Computed values

compound & space group & system & functional & result & experimental value \\
\hline
higher manganese silicide Mn$_4$Si$_7$ & - & - & r2SCAN+rVV10 with the gap of HSE06, with independent particles & extinction coefficient k of the film at 365 nm 1.39; film refractive index at 365 nm 3.77 & - \\
Mg$_6$As$_3$P & P$\bar{3}$m1 & temperature: 900, bands: hse06, carriers: electrons, doping: 19 & r2SCAN's bands fitted to HSE06's (with spin-orbit coupling) & input bandgap (HSE06+SOC) 1.59 eV & - \\
ZnSb$_2$ & Pna2$_1$ & - & r2SCAN+rVV10 & shear modulus of elasticity 24 GPa; Young's modulus 63 GPa & - \\
LiAg$_3$ & I4/mmm & spin-orbit: if heavy & r2SCAN meta-GGA & lowest principal value of ρ$_e$-ph at 300 K from r2SCAN with any correction for spin-orbit interaction 3.55 micro-ohm cm; ρ$_{max}$/ρ$_{min}$ over directions (r2SCAN, SOC-corrected where applicable) 1.09; phonon-limited resistivity at 77 K from the Ziman formula (r2SCAN, including any spin-orbit correction) 0.65 micro-ohm cm; relative increase in electron-phonon resistivity with temperature at 300 K in r²SCAN (spin-orbit correction included, if any) 0.363 % per K; Drude transport lifetime τ$_{tr}$ at T = 300 K 21.5 fs; unscreened plasma frequency ω$_p$ from the r²SCAN functional 7.78 eV & - \\
Ru2SiS4 & Fd-3m & - & HSE06 hybrid DFT & calculated VBM–CBM gap 0.46 eV & - \\
YTa$_2$O$_5$N & Pc & gap: HSE06, wavelength: 589, thickness: 500 & r2SCAN with independent particles and HSE06's gap, at 589 nm & refractive index n at 589 nm (below the direct band gap) 2.31; Δn at 589 nm (for hν < direct E$_g$) 0.019 & - \\
NaAl$_4$W$_3$Re$_4$O$_{27}$ & Pc & - & r2SCAN meta-GGA & atomic volume 13.0 Å^3/atom & - \\
Sn3As4 & I-42m & - & HSE06 hybrid DFT & calculated VBM–CBM gap 0.59 eV & - \\
KNaSn2Cl6 & R3 & - & r2SCAN+rVV10 & atomic volume 29.9 Å^3/atom & - \\
KAgSe$_2$(100) surface & P4/mbm & - & r2SCAN+rVV10 & specific surface energy 0.32 J/m^2 & - \\
Fe5O8 & P4332 & double counting: following, bands: pbesol, kelvin: 600 & PBEsol+DMFT at 600 K & relative change in ρ at one-tenth of the assumed scattering rate 10 %; DMFT power factor in the paramagnetic state at 600 K 5.1 μW/(cm K²); κ$_e$(600 K) from paramagnetic DMFT 1.3 W/(m·K) & - \\
Zn$_4$BeO$_5$ & I$\bar{4}$ & - & r2SCAN meta-GGA & atomic volume 10.6 Å^3/atom & - \\
TaNS & P2$_1$3 & - & HSE06 hybrid DFT & magnetization M 0.00 μB per atom & - \\
CaMg$_4$SnBi$_2$ & P6$_3$/mmc & - & perturbation theory (r2SCAN) & electronic dielectric constant supplied to AMSET 12.5 & - \\
Cd2AuInTe4 & I-42m & - & HSE06 hybrid DFT & calculated min. direct gap 0.76 eV & - \\
beta-GeS2 & P21/c & (001) surface & r2SCAN+rVV10 & ionisation energy 6.74 eV & - \\
Sc2H2S & P-3m1 & - & r2SCAN meta-GGA & atomic volume 12.4 Å^3/atom & - \\
olivine-type Li$_2$ZnBr$_4$ & - & - & r2SCAN+rVV10 & atomic volume 26.7 Å^3/atom & volume 24.79 Å³/atom (diffraction) \\
CaB$_2$O$_4$ & C2/c & temperature: 300 & HSE06 hybrid DFT & HSE06-BTE ratio of four-phonon to total scattering for heat-conducting modes at T = 300 K 15.5 %; MFP below which phonons contribute 50% of κ$_{lat}$ at 300 K (HSE06, BTE) 4.3 nm & - \\
Mg$_2$InGa$_4$ & I4/mmm & - & r2SCAN meta-GGA & ratio of the two largest principal plasma energies (smaller/larger) 1; total solar absorptance of a smooth, flat surface 31 %; light transmittance τ$_v$ of a layer of thickness 10 nm under daylight illumination 9 %; −ε′/ε″ (300 nm) 1.85; reflectivity R(λ = 300 nm) 78 %; variation of reflectance R with polarisation at 300 nm 3 points & - \\
ScAsO4 & Cmmm & - & DD-r2SCANH with spin-orbit coupling & calculated VBM–CBM gap 3.63 eV & - \\
CaCu$_4$Au & Cmmm & - & r2SCAN meta-GGA & E$_f$ -0.25 eV per atom & - \\
Cd$_{11}$Ge$_2$Te$_{11}$ & Pmm2 & - & r2SCAN+rVV10 & magnetization M 0.00 μB per atom & - \\
SnTe$_3$(210) surface & P4/mmm & - & r2SCAN+rVV10 & specific surface energy 0.33 J/m^2 & - \\